First-principles data

At the r²SCAN level, GaAlB₂N₄ (space group Amm2) shows a longest distance from Ga to its first shell of neighbours of 1.889 Å. At the WC level, AuTlSe₂ (space group C2) (remark: doubtful: so small a gap may close between the k-points) shows a calculated band gap of 0.0 eV. At the r²SCAN level, MgZn2SeTe2 (space group P3m1) shows a lattice constant a of 4.288 Å, a lattice constant c of 10.57 Å, a density of 4.828 g/cm³, a mean distance to the nearest neighbour of 2.602 Å, a shortest distance from Te to its first shell of neighbours of 2.633 Å and a longest distance from Te to its first shell of neighbours of 2.718 Å. According to GGA-PBEsol, AlTaSe₄ (space group P2/c) has a bulk modulus of 67 GPa. According to LDA, RbK₃Na₂As₂ (space group P3m1) has a formation energy of -0.4 eV per atom. According to mBEEF, MgLa₂Y (space group I-4m2) has a volume of 32 Å³ per atom. According to HSE, Na₃H₂F (space group I4/mmm) has a calculated band gap of 5.0 eV. According to r²SCAN, Li2CdGeBr6 (space group R3) has a lowest optical phonon at the zone centre (negative if imaginary) of 54.08 cm⁻¹, a mean electronic relative permittivity of 4.427, a long-wavelength refractive index (mean over directions) of 2.104 and a birefringence (extraordinary less ordinary index) of 0.017. At the PET-OMAD-S (machine-learned potential) level, MgHfN₂ (space group R-3m) (-1.5% uniaxial deformation along [0001]) shows a volume of 11 Å³ per atom. At the r²SCAN level, RbHgScF₆ (space group P312) (-1.2% uniaxial deformation along [11-20]) shows a static dielectric constant of 8. According to r²SCAN, LiNiAl₂ (space group Fm-3m) has an electron-phonon coupling constant λ of 0.230 and an electrons' mean free path at 300 K of 21.84 nm. According to MS2, CsKTe (space group F-43m) has a volume of 53 Å³ per atom. At the LDA level, Cu3Au-type MnNi₃ (-2% uniaxial deformation along [110]) shows a magnetic moment of 1.2 μB per atom. Experiment gives unstrained MnNi3 (Pm-3m) a saturation moment per atom of 1.015 μB (ordered, annealed 3 weeks at 470 C, extrapolated to infinite field and 0 K, specific magnetization). At the GGA-PBEsol level, SrPtP (space group P6₃/mmc) (remark: doubtful) shows a resistivity times mean free path, ρλ (along c) of 117.6 10⁻¹⁶ Ω m². According to r2SCAN+rVV10, Ni2In (space group Fd-3m) has a density of states within about 0.2 eV of the Fermi level of 1.183 states/eV per atom. At the HSE level, Co₂Al₂Si (space group P-3m1) (-1% uniaxial deformation along [0001]) (remark: without LO-TO splitting) shows a highest zone-center phonon of 405 cm⁻¹. According to M05, epsilon-indium monoselenide (space group P-6m2) has a calculated band gap of 2.1 eV. Experimentally, InSe (P-6m2) has a band gap of 1.31 eV (4 K, near-band-edge photoluminescence peak). At the HSE06+D3(BJ) level, vanadium disulfide (VS₂) (space group R3m) (-1.2% uniaxial deformation along [1-100]) shows a magnetic moment of 0.3 μB per atom. At the HSE level, Mg2SnS3O (space group Cm) (+3.6% shear strain between [001] and [010]) shows a mean distance to the nearest neighbour of 2.231 Å, a shortest distance from Sn to its first shell of neighbours of 2.162 Å and a longest distance from Sn to its first shell of neighbours of 2.206 Å. According to r²SCAN, WRuIr₂ (space group I4/mmm) has a resistivity from phonons at 300 K (in the basal plane) of 19.23 μΩ cm, a resistivity from phonons at 300 K (along c) of 13.76 μΩ cm, an electron-phonon coupling constant λ of 0.520 and an electrons' mean free path at 300 K of 6.657 nm. At the r²SCAN level, PbMoF₆ (space group R-3) (remark: doubtful: it relaxed to a cell whose proportions differ from the given one's by over 8%) shows a magnetic moment of 0.2 μB per atom. At the HISS level, Cs4K2Rb2Se3S (space group Fmm2) shows an electron effective mass of 0.35 electron masses. According to GGA-PBEsol, SnGeSi (space group P-1) has a volume of 25 Å³ per atom. At the rev-vdW-DF2 level, Mg₃Sc (space group P6₃/mmc) (remark: doubtful: the cell isn't fully relaxed) shows a volume of 23 Å³ per atom.